Computed values

In experiments on unstrained ScCuO2 (3-layer polytype, R-3m), the optical gap is 3.88 eV (powder, UV-vis absorption spectra). We ran HSE on delafossite ScCuO2 (R-3m) (-1.6% uniaxial strain along [1-100]) and found that its calculated band-gap energy is 3.55 eV. When trigonal TiZrS4 (#164) ((0001) biaxial strain, ε_∥ = -2.25%, ε_⊥ = 0) is calculated with LDA, the calculated band-gap energy is 0.00 eV. When unstrained AuKSe2 (P4/mbm) is measured, the highest zone-centre phonon is 231 cm⁻¹ (far-infrared absorption). We ran r²SCAN on tetragonal AuKSe2 (#127) ((100) biaxial strain, ε_∥ = -3%, ε_⊥ = 0) (remark: without LO-TO splitting) and found that its highest phonon wavenumber at q = 0 (without LO–TO splitting) is 234 cm-1. When Au2N2C2SO (Pm) (+1% biaxial strain in the (001) plane) is calculated with HSE06+D3, the lattice constant a is 3.656 Å, the density is 5.295 g/cm³, the mean nearest-neighbour distance is 1.446 Å, the shortest S–neighbor distance in the first coordination shell is 1.555 Å and the d_max from S to its first coordination shell is 1.555 Å. We ran PET-OMAD-S (machine-learned potential) on rhombohedral HgCd4S2Se3 (#160) and found that its bulk modulus B is 54 GPa. When monoclinic SnPb4Se5 (#12) is calculated with GFN1-xTB (tight binding), the G_VRH is 49.13 GPa, the Young's modulus E in the Hill approximation is 126.2 GPa, the ν_VRH is 0.285, the longitudinal wave velocity of the polycrystalline aggregate is 4.294 km/s, the aggregate shear-wave velocity V_S is 2.355 km/s and the θ_D from elastic constants is 266.8 K. When rhombohedral magnesium metatitanate (#155) (keeping the MgHfO3 lattice) is calculated with r²SCAN, the mean nearest-neighbour distance is 2.030 Å and the Ti-site bond length averaged over the 6 nearest neighbours is 2.074 Å. We ran SevenNet-0 (machine-learned potential) on orthorhombic Sr3AsSb (#59) and found that its V/N is 36.2 A^3/atom. When tetragonal Ru2MnNb (#123) is calculated with optB88-vdW+SOC, the magnetization M is 0.95 μB/atom. When triclinic Bi3AgS6 (#2) is calculated with r²SCAN (remark: without LO-TO splitting), the highest phonon wavenumber at q = 0 (without LO–TO splitting) is 325 cm-1. When hexagonal Sn3Zn2Ba (#191) is calculated with HISS+SOC (remark: doubtful: the k-mesh, or the interpolation on it, may be too coarse), the density of electronic states g(E) within roughly 0.2 eV on either side of the Fermi level is 0.370 states/eV per atom. When triclinic MoLuO4Br (#2) (under uniaxial strain of +1.6% in the [001] direction) is calculated with HSE, the d_max from O to its first coordination shell is 1.811 Å and the avg. transverse strain ε_T is -0.344 %. When orthorhombic Sc3Te (#63) (keeping the Sc3Se lattice) is calculated with rMS-RPBEl, the density of electronic states g(E) within roughly 0.2 eV on either side of the Fermi level is 0.996 states/eV per atom. We ran GGA-PBEsol on TiRh (Cmcm) and found that its density of electronic states g(E) within roughly 0.4 eV on either side of the Fermi level is 0.965 states/eV per atom. When orthorhombic PbClI (#62) is calculated with LDA, the calculated band-gap energy is 2.55 eV. We ran GAM on fluorite-type CoSi2 (Fm-3m) and found that its density of electronic states g(E) within roughly 0.4 eV on either side of the Fermi level is 0.305 states/eV per atom.